We ran MACE-MPA-0 (machine-learned potential) on Pt$_7$Co in I4/mmm (remark: without LO-TO splitting) and found that its highest zone-center phonon is 185 cm-1. When ordered Mg$_{0.75}$Hg$_{0.25}$Se in P$\bar{4}$3m is calculated with PBEsol (remark: doubtful: two programs disagree under PBEsol; without LO-TO splitting), the highest zone-center phonon is 294 cm-1. We ran SOGGA on In$_2$CuSbSe$_2$ in I$\bar{4}$m2 (lattice fixed to that of CuIn$_2$AsSe$_2$) (remark: without LO-TO splitting) and found that its highest zone-center phonon is 228 cm-1. In the lab, unstrained Si (diamond cubic, Fd-3m) shows a highest zone-centre phonon of 520.4 cm⁻¹ (Raman spectroscopy). When open-framework Si (Si24) (strained +1.12% in shear between [010] and [001]) is calculated with GFN1-xTB (tight binding) (remark: without LO-TO splitting), the highest zone-center phonon is 478 cm-1. We ran PET-OMat-S (machine-learned potential) on ZrTaPd10 in C2/m (remark: without LO-TO splitting) and found that its highest zone-center phonon is 209 cm-1. When NiAgLa$_2$Sb$_2$ in P$\bar{6}$m2 is calculated with PBEsol (remark: without LO-TO splitting), the highest zone-center phonon is 216 cm-1. Experimentally, unstrained AlCuO2 (rhombohedral delafossite, R-3m) has a highest zone-centre phonon of 767.2 cm⁻¹ (Raman spectroscopy). When delafossite AlCuO$_2$ in R$\bar{3}$m (biaxial ε$_∥$ = +0.5%, (10$\bar{1}$0) plane) is calculated with r2SCAN (remark: without LO-TO splitting), the highest zone-center phonon is 766 cm-1. When WC-type ZrS in P$\bar{6}$m2 (biaxial ε$_∥$ = +1%, (10$\bar{1}$0) plane) is calculated with GFN1-xTB (tight binding) (remark: without LO-TO splitting), the highest zone-center phonon is 204 cm-1. We ran r2SCAN on ordered In$_{0.75}$Al$_{0.25}$P in R3m (strained +1.5% in shear between [11$\bar{2}$0] and [0001]) (remark: without LO-TO splitting) and found that its highest zone-center phonon is 437 cm-1. When GaPtCoTi in I$\bar{4}$m2 (at 4 GPa) is calculated with r2SCAN (remark: without LO-TO splitting), the highest zone-center phonon is 298 cm-1. When RuCa$_4$ in Pm$\bar{3}$m is calculated with PET-OMat-S (machine-learned potential) (remark: without LO-TO splitting), the highest zone-center phonon is 200 cm-1. When In$_4$PAs$_2$Sb in P$\bar{4}$m2 is calculated with r2SCAN (remark: without LO-TO splitting), the highest zone-center phonon is 293 cm-1. When Ag$_3$SeF in R3 is calculated with PBEsol+D3 (remark: doubtful: it relaxed to a cell whose proportions differ from the given one's by over 8%; without LO-TO splitting), the highest zone-center phonon is 335 cm-1. When CdZn3S3Se in Pmm2 is calculated with SevenNet-l3i5+D3(BJ) (machine-learned potential) (remark: without LO-TO splitting), the highest zone-center phonon is 309 cm-1. We ran MACE-MPA-0 (machine-learned potential) on LuMgNO in Pmc2$_1$ (lattice fixed to that of MgLaNO) (remark: without LO-TO splitting) and found that its highest zone-center phonon is 487 cm-1. When GaZnRbBr$_6$ in P312 is calculated with vdW-DF3-opt2 (remark: without LO-TO splitting), the highest zone-center phonon is 209 cm-1. When Au$_2$YGe$_2$ in I4/mmm (at 6 GPa) is calculated with HSE06 (remark: without LO-TO splitting), the highest zone-center phonon is 316 cm-1. When Al$_6$RuTi in P4/mmm is calculated with HSE06 (remark: without LO-TO splitting), the highest zone-center phonon is 387 cm-1. We ran GFN1-xTB (tight binding) on ordered Sn$_{0.375}$Si$_{0.125}$Ge$_{0.5}$ in Pmm2 (at 6 GPa) (remark: without LO-TO splitting) and found that its highest zone-center phonon is 396 cm-1. We ran Stillinger-Weber (force field) on ordered Cd$_{0.25}$Hg$_{0.75}$Te in Amm2 (strained +5.4% in shear between [001] and [100]) (remark: without LO-TO splitting) and found that its highest zone-center phonon is 192 cm-1. We ran PBEsol on CdCN2 in I-42d (-1.5% biaxial strain in the (100) plane) (remark: without LO-TO splitting) and found that its highest zone-center phonon is 2067 cm-1. When HgZn$_3$Mg$_4$As$_4$ in P1 is calculated with PBEsol (remark: without LO-TO splitting), the highest zone-center phonon is 286 cm-1. When Cd4SSe2Te in R3m (-1% biaxial strain in the (10-10) plane) is calculated with r2SCAN (remark: without LO-TO splitting), the highest zone-center phonon is 275 cm-1. When MgLi5 in P-62m is calculated with HSE06 (remark: without LO-TO splitting), the highest zone-center phonon is 315 cm-1. When ZnV$_3$ in P4/mmm is calculated with BEEF-vdW (remark: without LO-TO splitting), the highest zone-center phonon is 301 cm-1. When GaCu$_2$Mg in P4/mmm is calculated with SevenNet-l3i5 (machine-learned potential) (remark: doubtful: it relaxed to a cell whose proportions differ from the given one's by over 8%; without LO-TO splitting), the highest zone-center phonon is 293 cm-1. We ran PET-OMat-S (machine-learned potential) on Al$_2$Cs$_2$P$_2$S in C2/m (remark: without LO-TO splitting) and found that its highest zone-center phonon is 422 cm-1. When PtB$_2$ in Pmmn is calculated with PBEsol (remark: without LO-TO splitting), the highest zone-center phonon is 755 cm-1. We ran PBEsol on CaSrNCl in P$\bar{6}$m2 (remark: without LO-TO splitting) and found that its highest zone-center phonon is 480 cm-1. We ran PET-OMAD-S (machine-learned potential) on BaAs3 in C2/m (+1.6% biaxial strain in the (001) plane) (remark: without LO-TO splitting) and found that its highest zone-center phonon is 235 cm-1. We ran r2SCAN on BaFCl in P4/nmm (remark: without LO-TO splitting) and found that its highest zone-center phonon is 284 cm-1. We ran Stillinger-Weber (force field) on Zn$_2$CdSeTe$_2$ in P2 ([010] axis strained uniaxially by -1.2%) (remark: doubtful: it relaxed to a cell whose proportions differ from the given one's by over 8%; without LO-TO splitting) and found that its highest zone-center phonon is 269 cm-1.